Calculated properties

compound, symmetry, system, functional, volume [Å³ per atom], experiment
β1-trinickel silicide, -, -, WC, 10.5, -
Sc2LaAlO6, "R3, no. 146", -, MACE-MPA-0 (machine-learned potential), 12.2, -
Zr3HfO8, "P-4m2, no. 115", -2% biaxial strain parallel to (001), PET-OMat-S (machine-learned potential), 11.1, -
Ga4P3As, "Cm, no. 8", -, GFN1-xTB (tight binding), 22.8, -
Ga4Br7, "R-3m, no. 166", -, r²SCAN, 32.0, -
Ti3IrSi4, "Pm, no. 6", +0.8% biaxial strain parallel to (001), PET-OMat-S (machine-learned potential), 14.6, -
silver, -, -, r²SCAN, 17.3, "volume 17.05 Å³/atom (293 K, diffraction)"
Zn4ZrP2Bi2, P4/mmm, -, LDA, 21.2, -
In2B3NAs4, "R3m, no. 160", -, PET-OMAD-S (machine-learned potential), 16.0, -
FePtNi4, "P3m1, no. 156", -1% biaxial strain parallel to (0001), PET-OMat-S (machine-learned potential), 11.9, -
GeSc2Te4, "R3m, no. 160", -, r2SCAN+rVV10, 29.4, -
PtB, P63/mmc, -, LAK, 11.2, volume 9.91 Å³/atom (diffraction)
Ru4GeSi3, R3, +1% biaxial strain in the (0001) plane, PET-OMat-S (machine-learned potential), 13.8, -
LiV2F7, "C2/c, no. 15", -, PBE+U, 12.1, -
6H-silicon carbide, "P63mc, no. 186", P63mc starting geometry, Tersoff (force field), 10.1, "volume 10.36 Å³/atom (6-layer polytype, diffraction)"
Ca4PdO6, "R-3c, no. 167", -, r²SCAN, 12.7, -
Hf4ZrN5, "I4/mmm, no. 139", -, r²SCAN, 11.6, -
ZrTe2, P63/mmc, -, rVV10, 32.0, -
Tl2LiInCl6, "P-3m1, no. 164", under an applied pressure of 6 GPa, PBE, 22.4, -
Cs2AgSbI6, Fm-3m, -, r²SCAN, 43.5, -
beta-tellurium trioxide, -, under an applied pressure of 10 GPa, PBE+D3(BJ), 11.3, TeO3 (R-3c) at ambient pressure: volume 11.35 Å³/atom (diffraction)
PdPtNi2, Pmm2, -, PBEsol, 12.8, -
C15b Laves phase MgCu4Sn, -, uniaxially strained by -1% along [110], r²SCAN, 14.2, -
Zr3SiO8, "P2/m, no. 10", -, MACE-MPA-0 (machine-learned potential), 12.0, -
CdHgTe2, P3m1, -, Stillinger-Weber (force field), 33.8, -
SnGeSi4, "Imm2, no. 44", -2.25% biaxial strain parallel to (001), PET-OMat-S (machine-learned potential), 22.6, -
MgMnTe2, P3m1, -, PBEsol, 32.0, -
HgZn4As3, P4/mmm, -, optB88-vdW, 22.3, -
CdSnSeTe, "P3m1, no. 156", -, PBE, 34.7, -
1T-TiSe2, P-3m1, -, PBE+D3(BJ), 20.5, volume 21.60 Å³/atom (diffraction)
Si3C, "R3m, no. 160", -, PBEsol, 14.2, -
InAlN2, "P3m1, no. 156", -, PBEsol, 12.9, -